DFT results

## Au2InBi3 in P4/mmm
PET-OMAD-S (machine-learned potential) results
mean atomic volume: 24.7 Å3/atom

## C40 CrSi2, under uniaxial strain of +2% in the [11-20] direction
PET-MAD-S 1.6 (machine-learned potential) results
mean atomic volume: 11.8 Å3/atom
expt.: unstrained CrSi2 (P6422): volume 12.02 Å³/atom (diffraction)

## AlGa2In3P6 in Pm, monoclinic
PET-OMAD-S+D3(BJ) (machine-learned potential) results
mean atomic volume: 22.0 Å3/atom

## Mn8VW3 in P3m1, trigonal
PBEsol results
mean atomic volume: 11.9 Å3/atom

## ZrGe2 in I4/mmm, tetragonal
PBEsol results
mean atomic volume: 17.7 Å3/atom
expt.: ZrGe2 (Cmcm): volume 17.78 Å³/atom (diffraction)

## In3B2P5 in P4/mmm, tetragonal
PET-OMat-S (machine-learned potential) results
mean atomic volume: 17.4 Å3/atom

## GeSi3C3 in R3m
SevenNet-0 (machine-learned potential) results
mean atomic volume: 11.6 Å3/atom

## Pt5S2Se4Te4 in P3m1, trigonal
r2SCAN+D3(BJ) results
mean atomic volume: 21.8 Å3/atom